According to PET-OMAD-S (machine-learned potential), Li2Be2CS (space group P4mm) (remark: doubtful: it includes the strain energy of another functional's geometry) has a heat of formation of -0.45 eV per atom.

According to GGA-PBEsol, MnFePt (space group I4mm) (remark: doubtful: it includes the strain energy of another functional's geometry) has a heat of formation of -0.03 eV per atom.

According to GGA-PBEsol, SrCdRuO4 (space group I4mm) has a heat of formation of -1.50 eV per atom.

According to LAK, LiIn (space group R-3m) (remark: doubtful: it includes the strain energy of another functional's geometry) has a heat of formation of -0.18 eV per atom.

At the PET-OMAD-S (machine-learned potential) level, TiNbN2 (space group C2/m) shows a heat of formation of -1.58 eV per atom.

According to GGA-PBE, Pb3ZnS2Se2 (space group I4/mmm) has a heat of formation of -0.45 eV per atom.

According to MACE-MPA-0 (machine-learned potential), RuCoAl2 (space group I4mm) has a heat of formation of -0.64 eV per atom.

According to PW91, Hf4WSi5 (space group R-3m) has a heat of formation of -0.37 eV per atom.

According to MACE-MPA-0+D3(BJ) (machine-learned potential), TiZrO4 (space group I41/a) has a heat of formation of -3.39 eV per atom. Experiment gives TiZrO4 (alloy, Pbcn) a formation enthalpy of -2024 kJ/mol (298 K, oxide-melt solution calorimetry).

According to r²SCAN, NbIrAl2 (space group I-4m2) has a heat of formation of -0.54 eV per atom.

According to RPBE, RuNiAg2 (space group P4/mmm) has a heat of formation of 0.48 eV per atom.

At the PET-OMat-S (machine-learned potential) level, WRu3 (space group Pmmm) shows a heat of formation of 0.07 eV per atom.

According to GGA-PBE, PtNi3TiSi (space group P3m1) (remark: doubtful: it includes the strain energy of another functional's geometry) has a heat of formation of -0.44 eV per atom.

At the GGA-PBE level, YSc2AlN4 (space group P4/mmm) shows a heat of formation of -1.54 eV per atom.

According to GGA-PBEsol, Ta3CN2 (space group Imm2) (Imm2 order with 50% unlike pairs) has a heat of formation of -1.02 eV per atom.

According to GGA-PBE, Pb3SiGe4 (space group P3m1) has a heat of formation of 0.22 eV per atom.

At the PET-OMAD-S (machine-learned potential) level, W2SSe3 (space group P3m1) (remark: doubtful: it includes the strain energy of another functional's geometry) shows a heat of formation of -0.66 eV per atom.

According to GGA-PBE, V2WNb2C5 (space group R-3m) (remark: doubtful: it includes the strain energy of another functional's geometry) has a heat of formation of -0.37 eV per atom.

At the PET-MAD-S 1.6 (machine-learned potential) level, GeSb2P2I2 (space group R3m) shows a heat of formation of 0.10 eV per atom.

At the MACE-MPA-0 (machine-learned potential) level, W3NbS4Se4 (space group P-6m2) (remark: doubtful: it includes the strain energy of another functional's geometry) shows a heat of formation of -0.70 eV per atom.

According to r²SCAN, YNbO4 (yttrium niobate) (space group Cmmm) has a heat of formation of -3.29 eV per atom.

According to WC, tetragonal lead titanate has a heat of formation of -2.57 eV per atom. In the lab, it shows a formation enthalpy of -2.3738 eV/atom (tetragonal, 298 K).

At the LAK level, cubic lanthanum aluminate (remark: doubtful: it includes the strain energy of another functional's geometry) shows a heat of formation of -3.66 eV per atom. Experiment gives La2Al2O6 (R-3c) a formation enthalpy of -3588 kJ/mol (298 K).

At the GGA-PBEsol level, Na6LiCuS4 (space group C2/m) shows a heat of formation of -0.96 eV per atom.